First-principles data

Compound; Symmetry; Case; measured; Method; Remark; Theoretical band gap [eV]
monoclinic In2SeS; Pm; (001) biaxial strain, ε = +1.2%; -; DFT-LDA; doubtful: the gap is so narrow that the bands may be crossed or inverted; 0.04
cubic Pd; Fm-3m; (001) biaxial strain, ε = +1%; unstrained Pd (Fm-3m): band gap = 0 eV (a metal, no gap); DFT-LDA; -; 0.00
La2Ta2O9; C2/m; -; -; HSE03; -; 0.00
MgGeO2; P4/nmm; -; -; WC; -; 0.94
CdZn3Se4; Pmm2; +3.6% biaxial strain in the (100) plane; CdZn3Se4 (alloy, F-43m): band gap = 2.46 eV (film, 15 K, photoluminescence); HSE06@PBE; -; 1.35
monoclinic WMoGe2Si2; C2/m; (010) biaxial strain, ε = -1.5%; -; DFT (PBE); -; 0.00
orthorhombic SnO2; Pbcn; constrained to the PbO2 lattice; SnO2 (Pbcn): band gap = 3.74 eV (film, optical transmission); HSE06 hybrid DFT; -; 1.30
tetragonal MgTiO3; I4/mcm; -; MgTiO3 (R-3): band gap = 3.7 eV (298 K); HSE06 hybrid DFT; -; 3.68
trigonal AlBN2; P3m1; -; -; r2SCANh; -; 5.60
Ga4TeSe3; P3m1; +2.25% uniaxial strain along [11-20], other dimensions held; -; rVV10; doubtful: the gap is so narrow that the bands may be crossed or inverted; 0.07
tetragonal YIn2AlN4; I4/mmm; at 2 GPa; -; DFT-LDA; -; 0.18
trigonal Ti2MoS2Se4; P3m1; -; -; HSE06 hybrid DFT; -; 0.00
cubic ZrCoBi; F-43m; (110) biaxial strain, ε = +3%; -; DFT-LDA; -; 0.78
cubic Laves phase ZrCr2; -; -; -; r2SCAN meta-GGA; -; 0.00
rhombohedral BaPbO2; R-3m; -; -; HSE06 hybrid DFT; -; 0.00
trigonal HfTaMoC3; P-3m1; at 15 GPa; -; SCAN; -; 0.00
berndtite (SnS2); P-3m1; (0001) biaxial strain, ε = +0.8%; unstrained SnS2 (hexagonal, P-3m1): band gap = 2.3 eV; GW (G0W0@LDA); -; 2.03
rhombohedral Sc2InGaO6; R3; -; -; DFT-LDA; -; 3.30
monoclinic YLuSi2O7; C2; under uniaxial strain of +1.6% in the [001] direction, other dimensions fixed; -; HSE06@PBE; -; 6.61
LuYO3; P3m1; -; -; HSE06@PBE; -; 6.17
orthorhombic Al3PAs2; Imm2; constrained to the Ga3PAs2 lattice; -; HSE06 hybrid DFT; -; 2.09
monoclinic Ge3Si; C2/m; (100) biaxial strain, ε = +0.8%; -; GW (G0W0@PBE); -; 0.72
α-NaS; P-62m; -; -; AM05; -; 0.75
cubic ZnSe; -; -; band gap = 2.7 eV (p-type); GW (G0W0@PBE); -; 2.11
monoclinic HfPtS4; P2/m; -; -; GW (G0W0@PBE); -; 1.41
trigonal K2AgBr3; P-3m1; constrained to the K2AgCl3 lattice; -; PBE0; -; 4.41
GeHfO4; F-43m; -; -; HSE03; -; 5.92
trigonal CrVBi2; P-3m1; (0001) biaxial strain, ε = -0.8%; -; DFT (PBE); -; 0.00
Ga6Al2TeSe7; P3m1; +1% biaxial strain in the (10-10) plane; -; HSE06@PBE; -; 1.12
kesterite-type Ag2ZnGeS4; -; -; Ag2ZnGeS4 (tetragonal, I-42m): band gap = 2.5 eV; PBE+D3(BJ); -; 0.93
rhombohedral CdCl2; R-3m; [1-100], [0001] shear strain component = +1.5%; unstrained CdCl2 (R-3m): band gap = 6.4 eV (single crystal, near-normal-incidence reflectance); HSE06@PBE; -; 4.75
orthorhombic BaZnOS; Cmcm; -3% axial strain in the [100] direction; unstrained BaZnOS (Cmcm): band gap = 3.9 eV (powder, diffuse reflectance); HSE06 hybrid DFT; -; 3.43